Task: estimate the r2SCAN meta-GGA result for brownmillerite In<sub>2</sub>O<sub>5</sub>Sr<sub>2</sub> (uniaxial strain ε = +1.6% along [100]).
Answer: volume 15.8 Å³ per atom
In the lab, unstrained In2O5Sr2 (Ima2) shows a volume of 15.46 Å³/atom (diffraction).

Q: What does MACE-MPA-0 (machine-learned potential) give for HfO<sub>9</sub>Sr<sub>3</sub>Ti<sub>2</sub> (space group P4/mmm)?
A: The volume is 12.9 Å³ per atom.